Calculated properties

According to GGA-PBEsol, BaMn2Bi2 in I4/mmm, tetragonal (at a pressure of 2 GPa) has an average volume per atom of 26.1 Å^3/atom.
At the HSE level, Rb2HfCl2I4 in C2/m, monoclinic shows an average volume per atom of 40.5 Å^3/atom.
At the r2SCAN+D3(BJ) level, Mo (-0.8% (110) biaxial strain) shows an average volume per atom of 15.3 Å^3/atom. In experiments on unstrained Mo (Im-3m), the volume is 15.59 Å³/atom (diffraction).
At the r²SCAN level, Pt2Al3 in I4/mmm, tetragonal shows an average volume per atom of 14.7 Å^3/atom.
At the GFN1-xTB (tight binding) level, Al6P2As3Sb in Pmm2, orthorhombic shows an average volume per atom of 22.0 Å^3/atom.
According to r²SCAN, Zr2InC MAX phase in P63/mmc has an average volume per atom of 18.4 Å^3/atom.
According to HSE, Cs2YbCl4 in I4/mmm (+1.5% biaxial strain in the (001) plane) has an average volume per atom of 38.0 Å^3/atom.
At the r²SCAN level, ScAl2Si2 in P-3m1 shows an average volume per atom of 18.4 Å^3/atom.
According to GGA-PBEsol, Zn5S2Se3 in R-3m, rhombohedral has an average volume per atom of 17.3 Å^3/atom.
At the HSE level, YZrIr2Al in I-4m2, tetragonal shows an average volume per atom of 19.8 Å^3/atom.
According to r2SCAN+D3(BJ), W2Mo in Cmmm, orthorhombic has an average volume per atom of 15.6 Å^3/atom.
At the HSE level, MgYPd2 in P4/mmm, tetragonal shows an average volume per atom of 18.9 Å^3/atom.